TiAg (space group Pm-3m)
functional: PBEsol
magnetic moment: 0.49 μB per atom

tetragonal Sr$_{2}$RuTaO$_{6}$ (space group P4/mmm), (001)-plane biaxial strain: +0.8%
functional: r2SCAN
density of states within about 0.2 eV of the Fermi level: 0.198 states/eV per atom
spin polarisation near the Fermi level: -80.73 %
largest spin moment on one atom: 0.829 μB
energy relative to the unstrained cell: 2.001 meV/atom
mean in-plane stress, positive in tension: 3.465 GPa

rhombohedral Al$_{3}$GaS$_{6}$ (space group R3)
functional: MACE-MPA-0 (machine-learned potential)
volume: 17.9 Å³ per atom

Sc3GaN4 (space group Fmmm)
functional: PBEsol
energy relative to the Pmmm order: 6.320 meV/atom

rhombohedral PbSi$_{7}$C$_{8}$ (space group R3m), (0001)-plane biaxial strain: +1%
functional: PBEsol
remark: doubtful: the gap is so narrow that the bands may be crossed or inverted
calculated smallest direct gap: 1.092 eV

Y3SiF5 (space group P-62m)
functional: PET-MAD-S 1.6 (machine-learned potential)
remark: without LO-TO splitting
highest zone-center phonon: 384 cm⁻¹

ZrSn$_{2}$PtSe$_{8}$, two-dimensional crystal, +0.75% equibiaxial in-plane strain
functional: PBE
electron affinity: 5.55 eV

Cd3BiNAs2 (space group P-6m2), at 6 GPa
functional: LDA
calculated band gap: 0.00 eV

orthorhombic SnGe$_{2}$TiO$_{8}$ (space group Cmm2)
functional: PBEsol
electron effective mass: 0.95 electron masses

orthorhombic GaAl$_{3}$N$_{4}$ (space group Pmc2$_{1}$), Pmc21 ordering, 33% unlike pairs
functional: mBJ
calculated band gap: 4.42 eV
expt.: GaAl3N4 (alloy, P63mc): band gap = 5.2 eV (film, doped, 295 K, photoluminescence)

monoclinic W$_{2}$MoS$_{4}$Se$_{2}$ (space group Cm)
functional: PBE+D3(BJ)
lattice constant a: 12.54 Å
lattice constant b: 3.199 Å
lattice constant c: 9.581 Å
density: 7.569 g/cm³
mean distance to the nearest neighbour: 2.429 Å
β of the conventional cell: 121.1 °

monoclinic TiSn$_{3}$S$_{8}$ (space group Pm)
functional: vdW-DF-cx
remark: doubtful
density of states within about 0.4 eV of the Fermi level: 0.128 states/eV per atom

hexagonal KHfAsCl$_{2}$ (space group P$\bar{6}$m2)
functional: LDA (VWN)
hole mass (harmonic mean over directions): 1.586 m_e

orthorhombic WSiC$_{2}$ (space group Pmn2$_{1}$), (010)-plane biaxial strain: +1.5%
functional: PBEsol
lattice constant a: 3.130 Å
lattice constant b: 6.547 Å
lattice constant c: 4.557 Å
density: 8.393 g/cm³
mean distance to the nearest neighbour: 1.923 Å
shortest distance from C to its first shell of neighbours: 1.892 Å

BaZrAu4Al4 (space group P4mm), at 6 GPa
functional: PBE
volume: 19.5 Å³ per atom

EuCuIn4 (space group Cmcm)
functional: PBE+U
magnetic moment: 0.00 μB per atom